At the r2SCAN+rVV10 level, C$_{14}$H$_{12}$CoN$_{2}$O$_{10}$ in P$\bar{1}$ shows a volume of 9.1 Å³/atom. As measured, C14H12CoN2O10 (P-1) has a volume of 9.77 Å³/atom (293 K, diffraction). At the r2SCAN level, Sc$_{3}$Ni$_{2}$CuAl$_{3}$ in P$\bar{6}$2m shows an interband ε2 (0.5 eV) of 23, an interband ε2 (0.75 eV) of 19, an interband ε2 (1 eV) of 41, an interband ε2 (1.25 eV) of 37, an interband ε2 (1.5 eV) of 26 and an interband ε2 (2 eV) of 25. According to r2SCAN, TlVO$_{2}$(SO$_{4}$)·3H$_{2}$O in P2$_{1}$ has an electrons per atom (filled shells, H 1s) of 0.4, a band centre from the valence band top (filled shells, H 1s) of -6.77 eV, an electrons per atom (filled shells, S 3p) of 1.2, a band centre from the valence band top (filled shells, S 3p) of -6.27 eV, an electrons per atom (filled shells, O 2p) of 4.9 and a band centre from the valence band top (filled shells, O 2p) of -3.00 eV. According to r2SCAN+U, TlCeIn$_{2}$Cl$_{6}$ in R3 has an other spins edge below the valence band top of 0.72 eV and an other spins edge above the conduction band bottom of 0.78 eV. According to r2SCAN, La3Pd4Al7 in C2/m has a plasma frequency of 2.84 eV, a rms Fermi velocity of 3.76 ×10⁵ m/s, a resistivity times mean free path of 24.9 ×10⁻¹⁶ Ω m², a lowest plasma frequency of 1.94 eV, a highest plasma frequency of 3.80 eV and a resistivity times mean free path along best axis of 15.2 ×10⁻¹⁶ Ω m². At the r2SCAN+rVV10 level, La$_{4}$SbTeSe$_{2}$ in Imma shows a mean Bader basin volume (La) of 24.1 Å³, a mean Bader basin volume (Sb) of 42.9 Å³, a mean Bader basin volume (Te) of 41.8 Å³ and a mean Bader basin volume (Se) of 33.8 Å³. According to r2SCAN, HgCd$_{2}$O$_{3}$ in R$\bar{3}$m has a hole mass (in the ab plane) of 1.1 m_e and a hole mass (along c) of 1.2 m_e. At the r2SCAN level, CsZnGaF$_{6}$ in Imma shows a mean Bader basin volume (Cs) of 37.2 Å³, a mean Bader basin volume (Zn) of 8.5 Å³, a mean Bader basin volume (Ga) of 6.4 Å³ and a mean Bader basin volume (F) of 14.2 Å³. At the r2SCAN+rVV10 level, Sr$_{3}$BiI$_{3}$ in Pm$\bar{3}$m shows a calculated band gap of 1.51 eV. At the r2SCAN level, ZrTi$_{2}$Al$_{5}$ in I4/mmm shows a bulk modulus of 115 GPa. At the r2SCAN level, ZrAlSb$_{2}$ in Amm2 shows a formation energy of -0.49 eV/atom. According to r2SCAN, Hf$_{3}$Zn$_{3}$Al in Imm2 has a formation energy of -0.30 eV/atom. At the r2SCAN shifted to the HSE06 gap level, CaAg$_{2}$PdF$_{6}$ in C2/m shows an onset of direct absorption at 1 per μm of 3.38 eV, a calculated onset above band gap of 0.01 eV, an onset of direct absorption at 10 per μm of 4.00 eV, a direct absorption at 589 nm of 0.00 per μm and an efficiency of an ideal solar cell 0.5 μm thick by direct absorption of 1.8 %. At the HSE06 level, Rb$_{4}$MgCdPb$_{2}$ in C2/m shows a calculated band gap of 0.23 eV. According to r2SCAN, Zr$_{10}$RhSb$_{5}$ in I422 has a calculated band gap with spin-orbit coupling of 0.00 eV. At the r2SCAN level, CsScS$_{2}$ in R$\bar{3}$m shows a r2SCAN gap without the coupling of 1.97 eV. According to r2SCAN, KPuO2(CO3) in P63/mmc has a magnetic moment of 0.00 μB/atom. At the r2SCAN level, Ba8ZnSn2 in C2/m shows a mean Bader basin volume (Ba) of 40.2 Å³, a mean Bader basin volume (Zn) of 58.4 Å³ and a mean Bader basin volume (Sn) of 63.0 Å³. According to r2SCAN+rVV10, TaV2Te6 in C2/m has a mean Bader charge (Ta) of 1.34 e, a mean Bader charge (V) of 1.12 e and a mean Bader charge (Te) of -0.60 e. According to r2SCAN, Ba$_{3}$MgSi$_{2}$O$_{8}$ in P$\bar{3}$ has a shear modulus of 55.2 GPa, a Young's modulus of 140 GPa, a Poisson ratio of 0.27, a density of 5.18 g/cm³, a hydrostatic bulk modulus of 101 GPa and a universal anisotropy index of 0.39. According to r2SCAN, CeNi$_{9}$Si$_{2}$ in I4$_{1}$/amd has a field gradient Vzz (Si) of 2.58 ×10²¹ V/m² and a field gradient's asymmetry (Si) of 0.03. According to r2SCAN+rVV10, C$_{11}$H$_{18}$EuI$_{2}$N$_{4}$O$_{3}$ in P$\bar{1}$ has a bulk over shear modulus of 2.54, a longitudinal sound speed of 3.00 km/s, a transverse sound speed of 1.52 km/s, a mean sound speed of 1.71 km/s, a Debye temperature of 226 K and a minimum lattice thermal conductivity of 0.67 W/(m K). At the r2SCAN+rVV10 level, RbCdRuCl6 in C2 shows an electron mass (along c) of 8.4 m_e and an electron mass (along b) of 29 m_e. According to r2SCAN, Sr3MgGe2O8 in C2/c has a mean Bader charge (Sr) of 1.63 e, a mean Bader charge (Mg) of 1.77 e, a mean Bader charge (Ge) of 2.39 e and a mean Bader charge (O) of -1.43 e.